Calculated properties

Compound & Space group & Method & Result & expt. \\
\hline
Ag15InAl16Se24S8 & No. 1 & r²SCANh & calculated band gap 1.6 eV & - \\
CoAlO3 & No. 14 & r2SCAN meta-GGA & energy above competing phases 15 meV/atom & - \\
MgV2O6 & No. 61 & r²SCAN+U & mean surface energy of the equilibrium shape 0.48 J/m²; share of the equilibrium shape on its main form of face 80 %; flatness of the equilibrium shape 1.04; formation energy of a 5 nm particle -2.482 eV per atom & - \\
Sm3Cu3Sb4 & No. 220 & r²SCAN+rVV10 & bulk modulus 85 GPa & - \\
L12 Pd3Sn(211) surface & No. 221 & r2SCAN meta-GGA & surface energy 1.5 J/m² & - \\
BaCaScGaSnO3(001) surface & No. 129 & r2SCAN meta-GGA & work function 1.5 eV & - \\
Ta4Pt2C3(0001) surface & No. 164 & r2SCAN meta-GGA & surface energy 1.3 J/m² & - \\
Na18MnV5Cl36 & P2 & HSE06 hybrid DFT & density 2.12 g/cm³; energy above competing phases 22 meV/atom & - \\
TlGeCl3 & No. 19 & HSE06 hybrid DFT & calculated least direct gap 3.79 eV & - \\
R-Nb2O5 & No. 12 & r²SCAN+rVV10 & energy of formation -2.9 eV per atom & Nb2O5 (phase not stated): formation enthalpy = -463.2 kcal/mol (298 K) \\
Cs3Ga2AlTe6 & I4/mcm & r²SCAN+rVV10 & energy of formation -0.9 eV per atom & - \\
Pt3IrS4 & No. 65 & r2SCAN meta-GGA & net moment 0.0 μB per atom & - \\
Bi3SCl7(0001) surface & No. 156 & r²SCAN+D4 & surface energy 0.1 J/m² & - \\
Cd6InO8 & No. 225 & r2SCAN meta-GGA & calculated band gap 0.0 eV & - \\
SrZn15SeS15 & No. 31 & r²SCANh & net moment 0.0 μB per atom & - \\
Han purple (BaCuSi2O6) & No. 139 & HSE06 hybrid DFT & volume 14 Å³ per atom & BaCuSi2O6 (I41/acd): volume = 14.07 Å³/atom (293 K, diffraction) \\
AuMoN2(10-12) surface & No. 194 & GGA-PBEsol & work function 5.1 eV & - \\
CaLa15ThIr15O48 & No. 1 & r²SCANh & net moment 0.0 μB per atom & - \\
Ca2Nd2Mn2O9 & No. 150 & HSE06 hybrid DFT & density 5.50 g/cm³; energy above competing phases 14 meV/atom & - \\
CsSc2ZrSbTe3 & No. 160 & r2SCAN meta-GGA & volume 30 Å³ per atom & - \\
K13Sc24S40 & No. 156 & r²SCAN+rVV10 & density 2.76 g/cm³; cohesive energy 5.15 eV/atom; states at Fermi level 0.182 per eV per atom & - \\
Sn2GeI6 & No. 43 & r²SCAN+rVV10 & density 5.00 g/cm³; cohesive energy 2.59 eV/atom & - \\
Sc3Hf6Co8 & No. 139 & r2SCAN meta-GGA & volume 16 Å³ per atom & - \\
HfTa(010) surface & No. 65 & r2SCAN meta-GGA & surface energy 1.8 J/m² & - \\